With HSE06@PBE, we obtain for a (11-20) slab of ordered Mg0.25Zn0.75O in P3m1, no. 156 (slab thickness = 6.6 Å) an electron affinity of 3.92 eV.
Calculations on a (11-20) slab of In2CN in R-3m, no. 166 (slab thickness = 5.0 Å) with GGA-PBE yield a density of states within about 0.2 eV of the Fermi level of 0.600 states/eV per atom.
With GGA-PBEsol, we obtain for HoY3N4 in Pm-3m, no. 221 a density of 7.129 g/cm³, a mean distance to the nearest neighbour of 2.421 Å, a lattice constant a of 4.843 Å, a mean distance from Ho to its 6 nearest neighbours of 2.421 Å and a mean distance from Y to its 6 nearest neighbours of 2.421 Å.
With r²SCAN, we obtain for substitutional Se on the N site (next to 1 Al and 3 In) in ordered In0.5Al0.5N in R3m, no. 160 (1 out of 14) a lattice constant a of 3.349 Å, a lattice constant c of 16.87 Å, a mean distance from the doped site to its 4 nearest neighbours of 2.451 Å and a change in volume per atom of 5.695 %.
Calculations on a neutral S-on-Pb antisite in galena (lead monosulfide) (Pb-rich limit, 32-atom supercell) with GGA-PBE yield a formation energy of 4.05 eV.
With SCAN, we obtain for a (110) slab of Sn4PbTe5 in I4/mmm, no. 139 (slab thickness = 12.9 Å) a theoretical smallest direct gap of 0.580 eV.
With GGA-PBEsol, we obtain for HgMgS2 in P4/mmm a density of states within about 0.2 eV of the Fermi level of 0.223 states/eV per atom and a mean Fermi velocity of 5.895 10⁵ m/s.
With GGA-PBEsol, we obtain for the (100) surface of TiCd in P4/nmm (8.6 Å film) a density of states within about 0.2 eV of the Fermi level of 1.061 states/eV per atom.
With GGA-PBE, we obtain for a thin film exposing the (110) face of CoFe (approximately 8 Å thick, with Ni on the outermost Co sites) a theoretical band gap of 0.00 eV.
Calculations on a neutral vacant Sn site (next to 4 Sn) in ordered Sn0.5Ge0.25Si0.25 in P3m1, no. 156 (cell size N_atoms = 32) with r²SCAN yield a density of states within about 0.4 eV of the Fermi level of 0.235 states/eV per atom.
With GGA-PBEsol, we obtain for a (100) slab of FeMnB2 in Pmn21, no. 31 (slab thickness = 5.9 Å) a theoretical band gap of 0.00 eV.
Calculations on substitutional As on the O site (site 1 of 3) in ordered Mg0.6Zn0.4O in Immm, no. 71 (20% As doping) with WC (remark: doubtful) yield a net spin moment of the cell of 0.111 μB and a largest spin moment on one atom of 0.092 μB.
Calculations on cubic barium metastannate with GGA-PBEsol yield a shear modulus (Hill average) of 96.71 GPa, a Young's modulus (Hill average) of 238.8 GPa, an elastic constant C11 of 283.9 GPa, an elastic constant C12 of 83.06 GPa, an elastic constant C44 of 94.32 GPa and a Poisson's ratio (Hill average) of 0.235. In experiments on it, the shear modulus is 99.9 GPa (cubic, ceramic, 298 K, about 95% dense), the Young's modulus is 244 GPa (ceramic, 298 K, 95% dense) and the Poisson's ratio is 0.221 (polycrystal, 95% dense, ultrasonic pulse-echo).
Calculations on Ga4ZnMgO8 in F-43m, no. 216 with TASK yield an electron effective mass of 0.31 m_e.
With r²SCAN, we obtain for In2AlGa3Sb6 in Cm, no. 8 (remark: doubtful: the cell and its end members may not have kept one structure) an energy of mixing from GaAlSb2 and GaInSb2 in the Cm structure of 3.609 meV/atom.
Calculations on a (11-20) slab of delta-tungsten mononitride (slab thickness = 7.1 Å) with PET-MAD-S 1.6 (machine-learned potential) yield a surface energy of 1.97 J/m2.
With r²SCAN+rVV10, we obtain for an ultrathin sheet of GeSb2Se2Te2 (remark: doubtful) an ionization potential of 6.05 eV.
Calculations on InCdMg6 in P4/mmm, no. 123 with GGA-PBE yield a lattice constant a of 4.480 Å, a lattice constant c of 8.970 Å, a density of 3.441 g/cm³, a mean distance to the nearest neighbour of 3.158 Å and a mean distance from Cd to its 12 nearest neighbours of 3.159 Å.
With r²SCAN, we obtain for a thin film exposing the (010) face of NiFeB (thickness ≈ 8 Å, indexed as {100} in the underlying tetragonal cell) a density of states within about 0.2 eV of the Fermi level of 0.487 states/eV per atom, a spin polarisation near the Fermi level of -54.02 % and a largest spin moment on one atom of 2.756 μB.
With PBE+D3(BJ), we obtain for WMoS4 in R3m a theoretical widest gap near the Fermi level of 0.824 eV and a theoretical gap between filled and empty levels of 0.824 eV. Experimentally, Mo0.5W0.5S2 (R3m) has an optical gap of 1.87 eV (nanostructure, 1 layer, 295 K, reflectance contrast).
With SevenNet-l3i5 (machine-learned potential), we obtain for AlCuCoTi in Pmm2, no. 25 (remark: without LO-TO splitting) a highest zone-center phonon of 370 cm-1.
Calculations on a (10-10) slab of CuCo in P-3m1, no. 164 (slab thickness = 4.4 Å) with GGA-PBE yield a work function of 4.70 eV.
Calculations on substitutional P on the O site in Bi2O2S (bismuth oxysulphide) in I4/mmm, no. 139 (1 out of 10) with GGA-PBEsol yield a lattice constant a of 3.889 Å, a lattice constant c of 12.04 Å, a mean distance from the doped site to its 4 nearest neighbours of 2.584 Å and a change in volume per atom of 4.876 %.
With GGA-PBE, we obtain for substitutional Cu on the Zn site in ordered Mg0.5Zn0.5O in R-3m, no. 166 (in-plane biaxial strain of +1%, (0001) orientation (pseudocubic {111}), 1-in-7 substitution) a net spin moment of the cell of 0.998 μB and a largest spin moment on one atom of 0.590 μB.